DFT results

## ferroelectric LiNbO3 (space group R3c)
MACE-MPA-0 (machine-learned potential) results
average volume per atom: 11.2 Å^3/atom
lab value: volume 10.62 Å³/atom (293 K, diffraction)

## BiSbTe3 (space group No. 1), neutral Bi on the Sb site (site 3 of 3), supercell size: 30 atoms
r2SCANh results
theoretical largest energy gap near the Fermi level: 0.652 eV
theoretical E_LUMO − E_HOMO: 0.652 eV

## TaW5N6 (space group P3m1), O substituting for N (site 1 of 6), 16.7% O
r2SCAN results
a-axis length: 2.910 Å
lattice constant c: 19.51 Å
⟨d_NN⟩ (dopant site, 4-fold coordination): 2.140 Å
relative change in volume per atom: -0.309 %

## TiOBr (space group No. 59)
r2SCAN results
electronic DOS in a window of about ±0.2 eV centered on the Fermi energy: 0.516 states/eV per atom

## Pt5Pd2NiSi8 (space group No. 6), Ga incorporated on the Si sublattice (site 1 of 8), 12.5% Ga-doped
revPBE results
electronic DOS in a window of about ±0.4 eV centered on the Fermi energy: 0.253 states/eV per atom

## ordered Zr0.25Ti0.75MoSi2 (space group No. 5), neutral Zr on the Ti site (site 1 of 2), supercell size: 32 atoms
PBEsol results
remark: doubtful: the result may have an error that comes from the set-up or the analysis
mean outward displacement of first-shell atoms from the defect site: 0.040 Å

## δ-MoN (space group No. 186), Ti incorporated on the Mo sublattice (site 1 of 2), 1 out of 16
PBE results
electronic DOS in a window of about ±0.4 eV centered on the Fermi energy: 0.421 states/eV per atom

## Ti2Ga (space group No. 194), Ge incorporated on the Ga sublattice, 1 out of 12
r2SCAN+SOC results
electronic DOS in a window of about ±0.4 eV centered on the Fermi energy: 0.938 states/eV per atom

## face-centered cubic Rh (111), slab thickness = 6.6 Å
revPBE results
remark: doubtful: it includes the strain energy of another functional's geometry
γ_surf: 1.82 J m⁻²

## ordered GaTe0.25Se0.75 (space group No. 156)
PET-OMat-S+D3(BJ) (machine-learned potential) results
bulk elastic modulus: 30 GPa

## AuGa, (001)-oriented film, film thickness ~13 Å
RPBE results
WF: 4.13 eV

## BiSbSe2Te (space group No. 160)
PBE+D3(BJ) results
elastic stiffness coefficient c13: 26.32 GPa
elastic stiffness coefficient c33: 47.81 GPa
elastic stiffness coefficient c44: 33.16 GPa

## ordered Ga0.5Al0.5P (11-20) (space group No. 160), slab thickness = 7.8 Å
HSE06@PBE results
electron affinity: 3.95 eV

## Ge2PBr (space group No. 31)
HSEsol results
theoretical direct gap E_g,dir: 1.696 eV

## ordered WS0.5Se1.5 (space group No. 156), P incorporated on the Se sublattice (site 2 of 3), 1 out of 12
rev-vdW-DF2 results
substitution energy E_sub: 1.07 eV

## FeTi2S4 (001) (space group No. 12), slab thickness = 5.0 Å
PET-OMat-S (machine-learned potential) results
γ_surf: 1.44 J m⁻²

## hcp Zn (space group No. 194)
PBE+D4 results
electronic DOS in a window of about ±0.4 eV centered on the Fermi energy: 0.210 states/eV per atom

## SnSi5C6 (space group No. 8)
r2SCAN results
theoretical largest energy gap near the Fermi level: 2.315 eV
theoretical E_LUMO − E_HOMO: 2.315 eV

## CuO (space group No. 131)
PBEsol results
average volume per atom: 10.7 Å^3/atom
lab value: CuO (C2/c): volume 9.85 Å³/atom (diffraction)

## SnSiTe (space group No. 129), Br incorporated on the Te sublattice, 1 out of 8
r2SCAN+rVV10 results
a-axis length: 3.738 Å
lattice constant c: 10.72 Å
⟨d_NN⟩ (dopant site, 4-fold coordination): 3.087 Å
relative change in volume per atom: -0.120 %

## YScGaN3 (space group No. 156), Pb incorporated on the Sc sublattice, 1 out of 4
r2SCAN+rVV10 results
theoretical largest energy gap near the Fermi level: 0.291 eV
theoretical E_LUMO − E_HOMO: 0.000 eV

## PbZnO2 (space group No. 99), ultrathin sheet, number of layers: 1
rVV10 results
remark: doubtful
electron affinity: 2.95 eV

## HfTi2N3 (space group No. 155)
MS2 results
electronic DOS in a window of about ±0.4 eV centered on the Fermi energy: 0.529 states/eV per atom
electron spin polarization in an energy window around E_F: 25.64 %
max. atomic spin moment m_s: 0.504 μ_B

## O3-type NaCrS2 (11-20) (space group No. 166), slab thickness = 8.8 Å
r2SCAN+rVV10 results
max. atomic spin moment m_s: 2.841 μ_B

## PtPdSi2 (space group No. 11)
PBE results
lowest optical-branch frequency at the BZ center (negative for an imaginary mode): 58.73 cm⁻¹

## CdAs2 (space group No. 98)
PBE+D3(BJ) results
average volume per atom: 24.7 Å^3/atom

## β-InSe (space group No. 194), ultrathin sheet, 2L
LDA (VWN) results
theoretical direct gap E_g,dir: 0.950 eV
lab value: bulk InSe (P63/mmc): band gap 1.28 eV

## CsLuS2 (11-20) (space group No. 166), slab thickness = 7.9 Å
PBEsol results
electron affinity: 1.90 eV

## In2AsBi (space group No. 99), ultrathin sheet, number of layers: 1
rev-vdW-DF2 results
electronic DOS in a window of about ±0.2 eV centered on the Fermi energy: 0.310 states/eV per atom

## TaNb3C3 (space group R3m), under +1.5% of biaxial strain in the (0001) plane (on the ordered crystal's own axes)
PBE results
electronic DOS in a window of about ±0.4 eV centered on the Fermi energy: 0.405 states/eV per atom

## ZrTi2NbN4 (space group R3m)
r2SCAN results
electronic DOS in a window of about ±0.2 eV centered on the Fermi energy: 0.387 states/eV per atom

## YB2C2 (space group No. 127)
PBEsol results
electronic DOS in a window of about ±0.2 eV centered on the Fermi energy: 0.174 states/eV per atom